DFT results

| formula | space group | functional | volume per atom [Å³/atom] | lab value |
|---|---|---|---|---|
| IrCo2Pt | I-4m2 | SevenNet-l3i5 (machine-learned potential) | 13.0 | - |
| GaYAlN3 | C2/m | optB88-vdW | 11.2 | - |
| Mg3PSb | No. 67 | PET-OMAD-S (machine-learned potential) | 24.4 | - |
| Sr4CuCoN4 | C2/m | GGA-PBEsol | 17.6 | - |
| InGaAlSbAs2 | No. 5 | MACE-MPA-0 (machine-learned potential) | 27.4 | - |
| Y3Sc2InN6 | No. 10 | GGA-PBEsol | 13.1 | - |
| NaLaZrTiO6 | No. 10 | r²SCAN | 12.6 | - |
| 2H-WSSe | P63mc | PBE+D3(BJ) | 18.5 | - |
| ordered Al0.75Ga0.25P | No. 215 | PET-MAD-S 1.6+D3(BJ) (machine-learned potential) | 20.2 | - |
| beta-gallium oxide | No. 12 | PET-OMat-S+D3(BJ) (machine-learned potential) | 10.8 | volume = 10.44 Å³/atom (273 K, diffraction) |
| CdHg2Se3 | P3m1 | GGA-PBEsol | 28.8 | - |
| ordered In0.8Ga0.2As | No. 44 | GGA-PBEsol | 27.1 | - |
| Na2MgMn3O8 | No. 166 | PET-OMat-S (machine-learned potential) | 11.4 | - |
| wurtzite AlP | P63mc | GGA-PBEsol | 20.5 | - |
| GaAlN2 | P3m1 | SevenNet-0+D3(BJ) (machine-learned potential) | 10.9 | - |
| Ag9GaSn2 | No. 164 | r²SCAN | 18.3 | - |
| MgH2MoO5 | No. 2 | GGA-PBE | 12.2 | volume = 11.79 Å³/atom (diffraction) |
| InGaZnO4 | R3m | LDA | 11.3 | - |
| Pb5CdTe6 | C2/m | GFN1-xTB (tight binding) | 30.2 | - |
| Ni2PdAu | No. 25 | GGA-PBE | 14.1 | - |
| Mg4Cd3O7 | No. 12 | r2SCAN+rVV10 | 11.0 | - |
| LiCuO | I4/mmm | GGA-PBE | 11.7 | volume = 11.50 Å³/atom (diffraction) |
| In3Ga3P5As | No. 1 | GGA-PBE | 24.0 | - |
| ordered Mg0.5Cd0.5S | No. 160 | r²SCAN | 24.0 | - |